First-principles data

GGA-PBE gives TiRu2Al (space group No. 123) an enthalpy of formation of -0.73 eV atom⁻¹.
WC predicts that TiSiC2 (space group No. 156) has an enthalpy of formation of -0.14 eV atom⁻¹.
PET-MAD-S 1.6 (machine-learned potential) predicts that NbWC (space group No. 129) has a bulk modulus K of 276 GPa.
WC predicts that Zr2HfC (space group No. 194) has a calculated energy gap of 0.00 eV.
GGA-PBEsol gives ordered Na0.25Li1.75Se (space group No. 215) a D_calc of 2.871 g cm⁻³, an average nearest-neighbor distance of 2.598 angstrom, a lattice parameter a of 6.074 angstrom, a mean separation ⟨d⟩ between lithium and its 4 closest neighbors of 2.617 angstrom and a mean separation ⟨d⟩ between sodium and its 4 closest neighbors of 2.728 angstrom.
GGA-PBEsol predicts that infinite-layer CaCuO2 (at 5 GPa) has a ρ(300 K) of 5.5 μΩ-cm.
r²SCAN predicts that hexagonal diamond Sn (remark: doubtful) has a density of states within about 0.2 eV of the Fermi energy of 0.024 states/eV per atom.
GGA-PBEsol predicts that AlB2-type TiB2 has an e-ph resistivity at room temperature (I ∥ ab) of 6.019 μΩ-cm, an e-ph resistivity at room temperature (I ∥ c) of 7.555 μΩ-cm, a λ_ep of 0.114 and a mean free path of electrons at room temperature of 41.20 nm. Measurements on it find a resistivity of 6.7 μΩ cm (single crystal, 298 K, 16.5 and 90 deg to growth axis) and a resistivity of 6.5 μΩ cm (single crystal, along c, 293 K).
GGA-PBEsol gives ZrTiN (space group No. 31) a calculated energy gap of 0.00 eV.
GGA-PBEsol gives L12 NbRh3 an enthalpy of formation of -0.55 eV atom⁻¹.
B3LYP predicts that MgZn2O3 (space group No. 119) (+3% uniaxial strain along [001]) has a calculated energy gap of 3.54 eV. Experimentally, MgZn2O3 (alloy, P63mc) has a band gap of 3.99 eV (film, optical transmission).
r²SCAN predicts that K2WCl6 (space group No. 225) has a D_calc of 3.377 g cm⁻³, an average nearest-neighbor distance of 2.610 angstrom, a lattice parameter a of 9.774 angstrom and a mean bond length between the K site and its 12 nearest neighbours of 3.456 angstrom. When K2WCl6 (Fm-3m) is measured, a = 9.88 Å (K2PtCl6 type).
GW (G0W0 from LDA) gives B3 ZnO (at 8 GPa) a calculated energy gap of 2.31 eV. Measurements on ZnO (zinc blende, F-43m) at ambient pressure find a band gap of 3.27 eV.
optB88-vdW predicts that ordered Hf0.75Ti0.25C (space group No. 221) (remark: doubtful: it includes the strain energy of another functional's geometry) has an energy of mixing ΔE_mix (reference states: TiC and HfC, both in space group Fm-3m) of 41.29 meV atom⁻¹.
GGA-PBEsol gives HfTiSi (space group No. 216) a lowest Γ-point phonon frequency excluding acoustic modes (imaginary reported as negative) of 141.9 1/cm.
GGA-PBEsol predicts that rock-salt CaTe (space group Fm-3m) has a cell volume per atom of 31.2 Å3/atom. In experiments on it, the volume is 31.93 Å³/atom (diffraction).
GGA-PBE gives Mo3Al (space group No. 221) (remark: without LO-TO splitting) a highest phonon wavenumber at q = 0 (without LO–TO splitting) of 328 1/cm.
r²SCAN gives CsCl-type MgAg a cell volume per atom of 18.0 Å3/atom. When it is measured, the volume is 18.16 Å³/atom (diffraction).
r²SCAN gives TiCu2Al (space group Fm-3m) a calculated energy gap of 0.00 eV.
PET-OMAD-S (machine-learned potential) gives orthorhombic PtSi (space group Pnma) (remark: without LO-TO splitting) a highest phonon wavenumber at q = 0 (without LO–TO splitting) of 415 1/cm.
HSE06@PBE predicts that chalcopyrite Ga0.5Al0.5As (space group No. 122) has a calculated direct band gap of 2.000 eV.
LDA gives ω-Ti (at 12 GPa) (remark: without LO-TO splitting) a highest phonon wavenumber at q = 0 (without LO–TO splitting) of 242 1/cm.
GGA-PBEsol gives cubic Rb2Te an enthalpy of formation of -0.99 eV atom⁻¹.
GGA-PBEsol gives CdTe (-2% uniaxial strain along [111]) a directionally averaged hole effective mass (harmonic mean) of 0.149 m₀, a strain energy per atom of 2.342 meV atom⁻¹ and a uniaxial stress (+ tensile, − compressive) of -1.005 GPa. Experiment gives unstrained CdTe (zincblende, F-43m) a hole mass of 0.66 m_e (77 K).
mBJ gives antifluorite Na2S (at 6 GPa) a calculated energy gap of 5.53 eV.
PET-OMAD-S (machine-learned potential) predicts that HgS (space group P63mc) has a Voigt–Reuss–Hill shear modulus of 13.38 GPa, a Hill-averaged Young's modulus of 37.31 GPa, a C11 of 77.68 GPa, a C12 of 53.83 GPa, a C13 of 43.88 GPa and a C33 of 90.04 GPa.
r²SCAN gives Li2ZrN2 (space group P-3m1) (-0.8% biaxial strain in the (0001) plane) a directionally averaged hole effective mass (harmonic mean) of 0.525 m₀, a strain energy per atom of 2.057 meV atom⁻¹ and a mean in-plane stress (negative in compression) of -3.604 GPa.
PBE+D3 gives CaO (at 5 GPa) a cell volume per atom of 13.3 Å3/atom. As measured, CaO (Fm-3m) at ambient pressure has a volume of 13.97 Å³/atom (293 K, diffraction).
PET-OMAD-S (machine-learned potential) gives NbTa2 (space group P-3m1) a Voigt–Reuss–Hill shear modulus of 30.39 GPa, a Hill-averaged Young's modulus of 85.95 GPa, a C11 of 205.2 GPa, a C12 of 149.5 GPa, a C13 of 147.3 GPa and a C33 of 200.9 GPa.
r²SCAN gives L12 TiPd3 (+0.8% uniaxial strain along [001]) a ρλ product along [001] of 30.82 10⁻¹⁶ Ω m², a strain energy per atom of 0.485 meV atom⁻¹ and a uniaxial stress (+ tensile, − compressive) of 1.383 GPa.
GGA-PBEsol predicts that C15 TaV2 (space group No. 227) has a cell volume per atom of 14.6 Å3/atom. Experiment gives TaV2 (Fd-3m) a volume of 15.29 Å³/atom (diffraction).
GGA-PBEsol gives NiAs-type SnCu (+1% uniaxial strain along [0001]) a mean transverse strain ε_trans of -0.259 %.